## BiHg4Ra8Sn3 (space group Pm-3m)
linear response in r2SCAN results
EPC constant λ calculated with r2SCAN: 0.29

## LuSc2Se6 (space group P-3m1)
r2SCAN+rVV10 results
magnetization M: 0.00 μB/atom

## Rb2HfO3 (space group Cmcm), (110) surface
r2SCAN results
ionisation energy: 3.27 eV

## Er2GaHg3(01-12) slab (space group P3m1)
r2SCAN results
surface energy σ: 1.00 J/m^2

## NbReS6W (space group P21/m)
r2SCAN results
bulk modulus K: 42 GPa

## C2Cr3N(10-11) slab (space group P-62m), spin polarisation off
r2SCAN results
E_vac − E_F: 4.62 eV

## Ra4ZrTi2SnO12 (space group R-3m), start: r²SCAN, carriers: holes
G0W0 from r2SCAN, with spin-orbit coupling where it matters, averaged at 300 K, over all directions results
average effective mass of holes in one-shot GW: 1.02 m₀

## Al2B6Fe2Si(021) slab (space group Cmmm)
PBEsol results
E_vac − E_F: 4.76 eV

## GaIrW(211) slab (space group F-43m)
r2SCAN results
surface energy σ: 2.56 J/m^2

## GaLi2PrS4 (space group I-42m)
r2SCAN results
formation enthalpy: -1.59 eV/atom

## CGa2Mo2 (space group P63/mmc)
r2SCAN results
modulus of elasticity in shear: 94 GPa
modulus of elasticity in tension: 237 GPa

## chalcopyrite magnesium silicon diphosphide (space group I-42d)
G0W0 from r2SCAN results
calculated minimum direct band gap (G0W0+SOC): 2.34 eV
calculated G₀W₀+SOC gap difference E_g(direct) − E_g(fundamental): 0.00 eV

## AlO6Sr2V (space group Fm-3m)
G0W0 from r2SCAN (with r2SCAN's spin-orbit coupling added) results
calculated minimum direct band gap (G0W0+SOC): 2.80 eV
calculated G₀W₀+SOC gap difference E_g(direct) − E_g(fundamental): 0.10 eV

## Hf6PbPt (space group Pm-3)
r2SCAN results
V/N: 20.8 Å³ per atom

## TiVC2 (space group P4/mmm)
r2SCAN results
volumetric mass density: 5.38 g/cm^3
energy relative to competing phases: 52 meV per atom
cohesive energy per atom: 6.89 eV/atom
density of states at the Fermi level: 0.40 per eV per atom

## MgCuSb (space group I-4c2)
r2SCAN+rVV10 results
V/N: 19.4 Å³ per atom
observed: MgCuSb (F-43m): volume = 19.55 Å³/atom (diffraction)

## Mg3NiO4 (space group R-3m)
r2SCAN+U+rVV10 results
remark: the magnetic order is undecided
magnetization M: 0.25 μB/atom

## GaIn2S3Si (space group P-3m1)
r2SCAN with independent particles and HSE06's gap, where absorption reaches 1 per μm results
photon energy at which the absorption coefficient reaches 1 μm⁻¹: 1.67 eV

## barium metasilicate (BaSiO3) (space group C2/c), temperature: 300
Boltzmann equation in PET-MAD, on a structure that the potential relaxed and DFT didn't results
relative coherence contribution to the lattice thermal conductivity at 300 K (BTE, machine-learned potential): 8.06 %
four-phonon scattering rate normalized to the total rate for heat-carrying phonons at 300 K (BTE with MLP force constants): 5.2 %
cutoff MFP giving half of the total lattice thermal conductivity at 300 K by the BTE with a machine-learned force field: 33.1 nm
300 K lattice thermal conductivity (LTC) along a from the Peierls–Boltzmann equation using a machine-learned potential: 2.24 W/m·K
lattice contribution to the thermal conductivity along b at 300 K (Boltzmann transport, ML interatomic potential): 2.19 W/m·K
lattice thermal conductivity κ_L in the c direction at 300 K from the phonon BTE with a machine learning interatomic potential: 2.91 W/m·K

## trinickel tellurate (Ni3TeO6) (space group Ia-3)
r2SCAN results
magnetization M: 0.00 μB/atom

## GaIrO6Te (space group P42nm)
HSE06 results
calculated energy gap: 1.44 eV

## C2SY3 (space group P63/mmc), start: r²SCAN
G0W0 from r2SCAN results
G0W0 electron lifetime at 2 eV: 5.2 fs
electron IMFP at 2 eV (G0W0): 3.2 nm
G0W0 quasiparticle lifetime of holes 2 eV below the Fermi level: 0.8 fs
G0W0 hole inelastic mean free path at 2 eV: 0.1 nm
electron IMFP at 5 eV (G0W0): 1.1 nm

## Fe4Ga11Ge (space group P2/m), double counting: fixed, bands: r2scan, kelvin: 600
r2SCAN+DMFT at 600 K with a fixed double counting results
resistivity change with the assumed scattering rate scaled by 0.1: 56 %

## calcium metaborate (CaB2O4) (space group Pbcn)
r2SCAN results
high-frequency dielectric constant: 2.73
lowest zone-centre optical mode frequency: 73 cm^-1
maximum phonon frequency ω_max at Γ (with NAC): 1612 cm^-1

## BaCaF6La2O2 (space group P4mm)
r2SCAN results
V/N: 16.3 Å³ per atom

## La2MgBi (space group Fm-3m), (331) surface
r2SCAN results
remark: perhaps lowered by a distortion
surface energy σ: 0.58 J/m^2

## PbMnBO4 (space group Pnma), temperature: 300
Boltzmann equation in PET-OMat, on a structure that the potential relaxed and DFT didn't results
relative coherence contribution to the lattice thermal conductivity at 300 K (BTE, machine-learned potential): 11.63 %
four-phonon scattering rate normalized to the total rate for heat-carrying phonons at 300 K (BTE with MLP force constants): 5.9 %
cutoff MFP giving half of the total lattice thermal conductivity at 300 K by the BTE with a machine-learned force field: 25.1 nm
300 K lattice thermal conductivity (LTC) along a from the Peierls–Boltzmann equation using a machine-learned potential: 1.89 W/m·K
lattice contribution to the thermal conductivity along b at 300 K (Boltzmann transport, ML interatomic potential): 2.73 W/m·K
lattice thermal conductivity κ_L in the c direction at 300 K from the phonon BTE with a machine learning interatomic potential: 2.79 W/m·K

## Ag3AuGa2In2Te8 (space group P2)
r2SCAN+rVV10 results
r2SCAN-BTE phonon thermal conductivity at 300 K, maximised over all directions: 0.50 W/m·K

## Sr2Hf7O16 (space group R-3)
Boltzmann equation in the hybrid HSE06 results
proportion of lattice thermal conductivity due to interband phonon tunnelling at 300 K (Boltzmann transport, HSE06): 11.37 %
lattice thermal conductivity anisotropy ratio κ_max/κ_min at 300 K (BTE, HSE06): 1.18
lattice contribution to the thermal conductivity at 300 K, minimized over direction (Boltzmann equation, HSE06 hybrid functional): 5.35 W/m·K
mean fractional phonon linewidth ⟨Γ/ω⟩ at T = 300 K from HSE06: 2.4 %
orientationally averaged κ_ph at T = 300 K from the BTE with HSE06 force constants: 5.66 W/m·K

## CdNb2O8Tl4 (space group P-4)
r2SCAN with independent particles and HSE06's gap, at 589 nm results
refractive-index anisotropy Δn at 589 nm (when below the direct energy gap): 0.150
real part of the refractive index at 589 nm (provided the direct gap exceeds the photon energy): 2.02

## B3Hf2(010) slab (space group Cmcm)
r2SCAN+rVV10 results
surface energy σ: 2.51 J/m^2

## CdHg2S4Zn (space group I-42m)
r2SCAN+rVV10 results
volumetric mass density: 6.19 g/cm^3
energy relative to competing phases: 29 meV per atom
cohesive energy per atom: 2.63 eV/atom